DFT results

formula, space group, case, method, remark, cell volume per atom [Å³ per atom], observed
HgGeS, "P3m1, #156", -2.4% (0001) biaxial strain, r2SCAN+rVV10, -, 24, -
wurtzite AlN, -, -2.4% (10-10) biaxial strain, GGA-PBEsol, -, 10, unstrained AlN (P63mc): volume = 10.43 Å³/atom (diffraction)
TaRuFeZn, "F-43m, #216", -, GGA-PBEsol, -, 13, -
RhCu2, P-62m, -, MACE-MPA-0 (machine-learned potential), -, 13, -
Ga4Al2P5Sb, "P3m1, #156", -, GGA-PBEsol, -, 22, -
BAl3P3As, "Pmm2, #25", -, GFN1-xTB (tight binding), -, 19, -
rocksalt ZnO, "Fm-3m, #225", [001] axis strained uniaxially by +0.5%, PET-OMat-S (machine-learned potential), -, 10, "unstrained ZnO (P63mc): volume = 11.90 Å³/atom (298 K, diffraction)"
CaLaPdCu, "F-43m, #216", -, r²SCAN, -, 23, -
MgIn3, "Pm-3m, #221", -, LDA, -, 23, -
Ti2AuH2, "I4/mmm, #139", -, HSE06, -, 11, -
InSe, C2/m, -, optB88-vdW, doubtful: it relaxed to a cell whose proportions differ from the given one's by over 8%, 27, -
NbAs, "I41md, #109", +2.4% (100) biaxial strain, HISS+SOC, -, 18, unstrained NbAs (I41md): volume = 17.39 Å³/atom (diffraction)
SnSe, "P21/m, #11", pressure: 1.5 GPa, GGA-PBEsol, -, 28, SnSe (Fm-3m) at ambient pressure: volume = 27.27 Å³/atom (diffraction)
NiCu4, "I4/m, #87", -, AM05, -, 11, -
YCo3B2, "P6/mmm, #191", pressure: 20 GPa, LDA, -, 10, YCo3B2 (P6/mmm) at ambient pressure: volume = 11.11 Å³/atom (diffraction)
CdZnS2, "P3m1, #156", +2% (0001) biaxial strain, r²SCAN, -, 23, -
In3GaAsBi3, R3m, -, LDA, -, 33, -
Rb4KH5, "R-3m, #166", -, SCAN+rVV10, -, 25, -
monoclinic HfO2, "P21/c, #14", pressure: 2 GPa, r²SCAN, -, 11, HfO2 (P21/c) at ambient pressure: volume = 11.53 Å³/atom (diffraction)
P, "R-3m, #166", -, PET-OMat-S+D3(BJ) (machine-learned potential), -, 22, "P (Cmce): volume = 19.03 Å³/atom (293 K, diffraction)"
CdHgSTe, "Pmm2, #25", -, Stillinger-Weber (force field), -, 29, -
FeTaF6, "Fm-3m, #225", [001] axis strained uniaxially by -1%, CHGNet 0.3.0 (machine-learned potential), -, 17, -
AgCuS, "Cmcm, #63", -, HSE06, -, 19, volume = 18.00 Å³/atom (diffraction)
CsYIn2I4Br2, P1, -, PET-OMat-S (machine-learned potential), -, 49, -
NbV2SiC4, "P3m1, #156", -, r²SCAN, -, 12, -
Ba2As, I4/mmm, -, r²SCAN, -, 38, volume = 38.07 Å³/atom (diffraction)
fcc Pd, -, -1.6% (110) biaxial strain, LAK, -, 16, unstrained Pd (Fm-3m): volume = 14.71 Å³/atom (diffraction)
SnPtO4, "Cmmm, #65", -, MACE-MPA-0 (machine-learned potential), -, 12, -
La2Cu2I, "P-6m2, #187", -, SCAN, -, 27, -
ScNi4In, F-43m, -, HISS, -, 13, -
SrAl4O7, C2/c, +2% biaxial strain in the (001) plane, GGA-PBEsol, -, 13, unstrained SrAl4O7 (C2/c): volume = 13.03 Å³/atom (diffraction)
Zr2TaC2, "C2/c, #15", -, GGA-PBEsol, -, 14, -